DFT results

We ran WC on B2 CoAl (Pm-3m) and found that its volume is 11.3 Å^3/atom. Measurements on unstrained BaS (Fm-3m) find a volume of 32.58 Å³/atom (diffraction). We ran CHGNet 0.3.0 (machine-learned potential) on rock-salt barium sulphide (-0.8% (110) biaxial strain) and found that its volume is 33.1 Å^3/atom. In the lab, unstrained Li3N (P6/mmm) shows a volume of 11.36 Å³/atom (diffraction). We ran WC on beta-lithium nitride (-1.5% [1-100] uniaxial strain) and found that its volume is 8.7 Å^3/atom. In experiments on Ca2PI (R-3m) at ambient pressure, the volume is 29.75 Å³/atom (diffraction). We ran DFT-PBEsol on Ca2PI (R-3m, #166) (at 2 GPa) and found that its volume is 27.2 Å^3/atom.